DFT results

We ran r2SCAN+rVV10 on Sb4Te3Se6 (P-3m1) and found that its average volume per atom is 31.0 Å³/atom.
We ran the study of adsorption in HSE06+D4 (starting from r2SCAN's structures) on the (100) facet of BiCuO₂ (P2₁/m, #11) (slab: large) and found that its HSE06-D4 adsorption energy of CO is -1.06 eV.
When Ag₁₄In₆Ga₇RhO₂₈ (P3̄, #147) is calculated with r2SCANh, the average volume per atom is 13.1 Å³/atom.
We ran DFT-r2SCAN on the (001) surface of MgMn4N5 (I4/m) (slab: large) and found that its meta-GGA (r2SCAN) adsorption energy for *H is -0.37 eV.
When Cu2O3 (Fdd2) is calculated with r2SCAN+U+rVV10, the computed band gap is 0.37 eV.
We ran DFT-r2SCAN on the Oᵢ defect in kappa-phase Hf₉Mo₄Ni and found that its interstitial oxygen binding energy is 5.77 eV, its relaxation volume of one O interstitial is 1.0 Å³ and its difference in total cell magnetic moment (with minus without one interstitial O atom) is 0.00 μB.
We ran r2SCAN+rVV10 on Cs₂NaTaTe₄ (Fddd, #70) and found that its degree of elongation of the equilibrium particle shape is 1.6, its flatness of the Wulff polyhedron is 1.02, its mean surface energy of the equilibrium morphology is 0.20 J m-2, its energy of formation for a particle 5 nanometres in size is -0.865 eV per atom and its sphericity of the Wulff shape is 0.89.
We ran DFT-r2SCAN on the (111) facet of CoNi₂B₃ (Cmcm, #63) and found that its vacuum work function is 5.27 eV.
We ran MS2 on Lu6Pt7Cu (R-3) and found that its magnetic moment is 0.00 Bohr magnetons per atom.
When the (001) facet of Sc₂HfN₃ (P4/nmm, #129) is calculated with DFT-r2SCAN, the vacuum work function is 1.69 eV.
When Cu₇Si₂ (C2/c, #15) is calculated with DFT-r2SCAN, the E_f is -0.04 eV per atom.
We ran DFT (LDA) on Pt₃Hg₂Zn₂ (C2/m, #12) and found that its average volume per atom is 16.6 Å³/atom.
In the lab, LiGaO2 (Pna21) shows a volume of 10.75 Å³/atom (diffraction). We ran r2SCAN+rVV10 on LiGaO2 (Pnma) and found that its average volume per atom is 8.5 Å³/atom.
When Ga₃BO₆ (Pnma, #62) is calculated with DFT-r2SCAN, the bulk modulus K is 213 GPa.
We ran DFT-r2SCAN on MgV₆Cu₇ (C2/m, #12) and found that its density is 7.10 g/cm3, its E_hull (compound itself excluded from the hull) is 59 meV atom⁻¹, its crystal binding energy relative to isolated atoms is 4.04 eV per atom and its DOS at the Fermi level is 0.60 per eV per atom.
We ran DFT-r2SCAN on HgZn2Si3As6 (I212121) and found that its shear modulus is 43 GPa and its Young's modulus is 109 GPa.